Simulation summary

We ran PBEsol on γ-Cu3Sn (Fm-3m) (at 4 GPa) and found that its calculated Eg is 0.0 eV. Measurements on Cu3Sn (phase not stated) at ambient pressure find a band gap of 0 eV (a metal, no gap). When C2H7N3O2 (P-1) (at 4 GPa) is calculated with HSE06+D3, the calculated Eg is 5.0 eV. We ran M05-2X on GaBAs₂ (P4̄m2, no. 115) and found that its calculated Eg is 3.5 eV. When SnTe (tin telluride) (Pnma, no. 62) (ε_[010] = +1%, uniaxial) is calculated with HSE06, the calculated Eg is 0.5 eV. Experimentally, unstrained SnTe (NaCl type, Fm-3m) has a band gap of 0.18 eV (at L). When Ba₂In₂O₅ (barium indium oxide) (Ima2, no. 46) (ε_[010] = -2%, uniaxial) is calculated with HSE06, the calculated Eg is 2.2 eV. When Ba2In2O5 (Ima2) is measured, the optical gap is 2.94 eV (at an unstated temperature, by diffuse reflectance spectroscopy, on a polycrystal). We ran HSEsol on LaScNb2Si2 (Ima2) (on the lattice of LuScNb2Si2) and found that its calculated Eg is 0.0 eV. When ordered Ba₂.₅Sr₁.₅CaZn (I4mm, no. 107) (I4mm configuration, 47% heteroatomic pairs) is calculated with rev-vdW-DF2, the calculated Eg is 0.0 eV. When Hf2Zr2C3O (R-3m) (at 15 GPa) is calculated with PBEsol, the calculated Eg is 0.0 eV. When Be₃ZnS₂Te₂ (P3m1, no. 156) is calculated with GW (G0W0 from HSE06), the calculated Eg is 2.2 eV. When Ti4InC2O (P-6m2) is calculated with HISS, the calculated Eg is 0.0 eV. We ran r2SCAN on HgGeTe (Pmn2₁, no. 31) and found that its calculated Eg is 0.0 eV. We ran HSEsol on alpha-TeVO4 (P21/c) (+1.5% biaxial strain in the (100) plane) and found that its calculated Eg is 2.4 eV. We ran TM on Nb₂NiAl₃ intermetallic (R3̄m, no. 166) and found that its calculated Eg is 0.0 eV. We ran LDA on SiCl₂F₃I (Cmce, no. 64) (external pressure of 0.5 GPa) and found that its calculated Eg is 2.1 eV. When ZrS3 (Cmcm) (at 3 GPa) is calculated with DD-r2SCANH, the calculated Eg is 1.8 eV. As measured, ZrS3 (monoclinic, P21/m) at ambient pressure has an optical gap of 2.17 eV (single crystal, optical transmission). We ran HSE06 on RbSeO₂F (P2₁/m, no. 11) (+1.6% (001) biaxial strain) and found that its calculated Eg is 5.2 eV. We ran HSE06 on TaPd₇ intermetallic (Fm3̄m, no. 225) and found that its calculated Eg is 0.0 eV. When In₂GaP₂As (Immm, no. 71) (external pressure of 20 GPa) is calculated with MS2, the calculated Eg is 0.0 eV. We ran HSE06 on MgV2Se4 (C2/m) and found that its calculated Eg is 0.0 eV. When Ni₆Cu₂Zn intermetallic (Fmmm, no. 69) is calculated with HSE12s (remark: doubtful: it relaxed to a cell whose proportions differ from the given one's by over 8%), the calculated Eg is 0.0 eV. We ran HSE06 on BaTiSn₂O₆ (barium titanium tin oxide) (P4mm, no. 99) and found that its calculated Eg is 2.5 eV. We ran optB86b-vdW on C6Cl6 (P21/c) and found that its calculated Eg is 3.3 eV. We ran optB88-vdW on a nanosheet of MoReS₄ (molybdenum rhenium sulfide) (+3% equibiaxial in-plane strain) and found that its calculated Eg is 0.0 eV. When PdCuAuIn (Pmmm) is calculated with HSE06, the calculated Eg is 0.0 eV.